First-principles data

LDA run on Co₃Ir₂(0 0 1) slab (Immm, #71), thickness t = 19.4 Å finished: density of states within about 0.2 eV of the Fermi level = 1.493 states/eV per atom, spin polarisation near the Fermi level = -21.08 %, largest spin moment on one atom = 1.564 μB
r2SCAN run on ZnS (P3m1) finished: computed widest gap near the Fermi level = 2.735 eV, computed gap between filled and empty levels = 2.735 eV [observed: ZnS (sphalerite, F-43m): band gap = 3.6 eV (at Γ)]
vdW-DF-cx run on wurtzite gallium(III) nitride(101̄0) slab, thickness t = 5.5 Å finished: ionization potential = 5.8 eV [observed: GaN (P63mc): ionisation energy = 7.5 eV (p-type; sum of electron affinity and band gap)]
r2SCAN run on HfN₂Ti (Pmmn, #59), neutral hafnium monovacancy (VHf), 32-site supercell finished: density of states within about 0.4 eV of the Fermi level = 0.357 states/eV per atom
rSCAN run on B1 magnesia(0 0 1) slab, thickness t = 6.3 Å finished: ionization potential = 5.5 eV [observed: MgO (Fm-3m): ionisation energy = 6.7 eV (MIES)]
PBEsol run on Cr₄NbTa (F4̄3m, #216), manganese replacing tantalum (MnTa), 1/4 substitution finished: lattice constant a = 6.829 Å, mean distance from the doped site to its 16 nearest neighbours = 2.836 Å, change in volume per atom = -1.372 %
HSE06 run on rutile TiO2 (P42/mnm), (100) surface, 9.2 Å film finished: ionization potential = 8.7 eV [observed: TiO2 (P42/mnm): ionisation energy = 8 eV ((110) face)]
optB86b-vdW run on MoSSe (P-6m2), As substituting for Se, 1 in 8 (remark: doubtful) finished: net spin moment of the cell = 0.228 μB, largest spin moment on one atom = 0.033 μB
PBE run on Pb5SSe4 (Immm) finished: volume = 29 Å³ per atom
PBE+D3 run on Bi₂InSbSe₃Te₃, neutral selenium-on-tellurium antisite (SeTe) (next to 1 Bi and 2 In) in a sheet, 20-site supercell, all Δμ = 0 relative to the elemental phases (remark: doubtful: it includes the strain energy of another functional's geometry) finished: defect formation energy = -0.3 eV
PET-MAD-S 1.6 (machine-learned potential) run on CHf₃N₅Zr₃ (P31m, #157) finished: transverse speed of sound in a polycrystal = 3.976 km/s, elastic Debye temperature = 573.3 K
PBE run on AgSe(1 1 0) slab (F4̄3m, #216), thickness t = 19.0 Å finished: surface energy = 0.2 J/m²